{"compound": "Ga₂BAs₃", "space_group": "P3m1", "method": "MACE-MPA-0 (machine-learned potential)", "volume [Å3/atom]": 20.5}
{"compound": "InGaPSb", "space_group": "P3m1", "method": "LDA", "remark": "doubtful", "average v_F [10⁵ m/s]": 3.629}
{"compound": "magnesium germanium nitride", "space_group": "P3m1", "system": "at p = 6 GPa", "method": "PET-OMat-S (machine-learned potential)", "volume [Å3/atom]": 11.8}
{"compound": "SnGe₄SeTe₄", "space_group": "R3m", "system": "under biaxial strain of -1.2% in the (0001) plane", "method": "rVV10", "volume [Å3/atom]": 29.0}
{"compound": "Ga₂Al₂SbAs₃", "space_group": "Fmm2", "system": "at p = 4 GPa", "method": "GGA-PBEsol", "distance from Al to its farthest first-shell neighbor [Å]": 2.584, "volume change [%]": -5.264}
{"compound": "LiRhIn₂", "space_group": "Fm-3m", "method": "GGA-PBEsol", "heat of formation [eV/atom]": -0.44}
{"compound": "GaIn₂As₂Sb", "space_group": "P3m1", "method": "LDA", "remark": "without LO-TO splitting", "top zone-centre optical mode [1/cm]": 245}
{"compound": "zirconium mononitride", "space_group": "Fm-3m", "system": "in the unit cell of TiN", "method": "GGA-PBEsol", "remark": "without LO-TO splitting", "top zone-centre optical mode [1/cm]": 728}
{"compound": "In₃BP₄", "space_group": "P-43m", "method": "HSE06@PBE", "computed lowest direct band-gap energy E_dir [eV]": 1.695}
{"compound": "defect chalcopyrite CdGa2Te4", "space_group": "I-4", "system": "+1.5% uniaxial strain along [001], other dimensions held", "method": "GGA-PBE", "strain energy per atom [meV per atom]": 0.477, "tension-positive uniaxial stress [GPa]": 0.592}
{"compound": "In2Ga2Se3Te", "space_group": "Fmm2", "system": "+5.4% shear strain between [010] and [001]", "method": "GGA-PBEsol", "strain energy per atom [meV per atom]": 3.050, "tangential stress [GPa]": 0.772}
{"compound": "SnGeSi₂O₈", "space_group": "Pm", "system": "+2.4% [001] uniaxial strain", "method": "MACE-MPA-0 (machine-learned potential)", "volume [Å3/atom]": 9.6}
{"compound": "SnGeO4", "space_group": "Cmmm", "method": "GGA-PBE", "electron band mass [m_e]": 0.17}
{"compound": "cubic BaFeO₃", "system": "under biaxial strain of -1% in the (001) plane", "method": "GGA-PBE", "volume [Å3/atom]": 12.3, "experiment": "unstrained BaFeO3 (R3m): volume = 13.08 Å³/atom (293 K, diffraction)"}
{"compound": "Mn₃Co₃Pt₂", "space_group": "P4mm", "system": "-1.2% [110] uniaxial strain", "method": "PET-OMat-S (machine-learned potential)", "remark": "not the ground state", "strain energy per atom [meV per atom]": 1.169, "tension-positive uniaxial stress [GPa]": -2.381}
{"compound": "Tl₂ClI", "system": "nanosheet", "method": "rSCAN", "remark": "doubtful", "VBM depth below vacuum [eV]": 5.17}